1. lanthanum monotelluride in P63/mmc, no. 194: PBEsol (remark: without LO-TO splitting) highest optical phonon frequency at Γ 152 cm^-1
2. TiAg2In in Fm-3m, no. 225: PBEsol (remark: without LO-TO splitting) highest optical phonon frequency at Γ 181 cm^-1
3. KTaO3 in Pm-3m, -2.4% biaxial strain in the (001) plane: PBEsol (remark: without LO-TO splitting) highest optical phonon frequency at Γ 628 cm^-1; vs experimental value: unstrained KTaO3 (Pm-3m): highest zone-centre phonon = 546 cm⁻¹ (single crystal, 300 K, hyper-Raman scattering)
4. SnSiO4 in I-4, no. 82: PBEsol (remark: without LO-TO splitting) highest optical phonon frequency at Γ 938 cm^-1
5. Ta2WCN2 in P3m1: SevenNet-0 (machine-learned potential) (remark: without LO-TO splitting) highest optical phonon frequency at Γ 727 cm^-1
6. alpha-NiS in P63/mmc: PBEsol (remark: without LO-TO splitting) highest optical phonon frequency at Γ 291 cm^-1; vs experimental value: NiS (R3m): highest zone-centre phonon = 370 cm⁻¹ (Raman)
7. wurtzite GaN in P63mc, -1.5% biaxial strain in the (0001) plane: PBEsol (remark: without LO-TO splitting) highest optical phonon frequency at Γ 691 cm^-1; vs experimental value: unstrained GaN (P63mc): highest zone-centre phonon = 692 cm⁻¹ (300 K, inelastic x-ray scattering)
8. GaB2As2Sb in I-4m2, no. 119: LDA (remark: without LO-TO splitting) highest optical phonon frequency at Γ 628 cm^-1
9. indium antimonide in F-43m, no. 216, on the lattice of GaSb: PET-OMAD-S (machine-learned potential) (remark: without LO-TO splitting) highest optical phonon frequency at Γ 225 cm^-1; vs experimental value: unstrained InSb (zincblende, F-43m): highest zone-centre phonon = 179.6 cm⁻¹ (300 K, polarized micro-Raman)
10. β′-CuZn: PBEsol (remark: without LO-TO splitting) highest optical phonon frequency at Γ 212 cm^-1
11. TaNbAg2 in P4/mmm: PET-OMAD-S (machine-learned potential) (remark: without LO-TO splitting) highest optical phonon frequency at Γ 200 cm^-1
12. CaF2-type PtGa2: PBEsol (remark: without LO-TO splitting) highest optical phonon frequency at Γ 171 cm^-1
13. rocksalt cadmium oxide, -0.75% biaxial strain in the (111) plane: PBEsol (remark: without LO-TO splitting) highest optical phonon frequency at Γ 262 cm^-1; vs experimental value: unstrained CdO (rocksalt, Fm-3m): highest zone-centre phonon = 262 cm⁻¹ (infrared measurements)
14. B2 ZrRu in Pm-3m, no. 221: r2SCAN (remark: without LO-TO splitting) highest optical phonon frequency at Γ 187 cm^-1
15. epsilon-TiH2 in I4/mmm: r2SCAN (remark: without LO-TO splitting) highest optical phonon frequency at Γ 1412 cm^-1
16. In2PAs in R-3m: PBEsol (remark: without LO-TO splitting) highest optical phonon frequency at Γ 210 cm^-1
17. LiPdIn2 in Fm-3m, no. 225: PBEsol (remark: without LO-TO splitting) highest optical phonon frequency at Γ 314 cm^-1
18. fluorite-type SrCl2 in Fm-3m, at 0.5 GPa: PBEsol (remark: without LO-TO splitting) highest optical phonon frequency at Γ 184 cm^-1
19. HfVNbN3 in I4mm, no. 107: MACE-MPA-0 (machine-learned potential) (remark: not the ground state; without LO-TO splitting) highest optical phonon frequency at Γ 620 cm^-1
20. Li2RhIn in F-43m: PBEsol (remark: without LO-TO splitting) highest optical phonon frequency at Γ 394 cm^-1
21. delafossite copper aluminum oxide in R-3m, no. 166: PBEsol (remark: without LO-TO splitting) highest optical phonon frequency at Γ 753 cm^-1; vs experimental value: highest zone-centre phonon = 767 cm⁻¹ (delafossite, powder, Raman spectroscopy)
22. SbBN2 in P-4m2, no. 115: PBEsol (remark: without LO-TO splitting) highest optical phonon frequency at Γ 802 cm^-1
23. TaHfC2 in P4/mmm, no. 123: PET-OMAD-S (machine-learned potential) (remark: without LO-TO splitting) highest optical phonon frequency at Γ 633 cm^-1
24. tetragonal germanium disulfide in I-42d, no. 122: PBEsol (remark: without LO-TO splitting) highest optical phonon frequency at Γ 396 cm^-1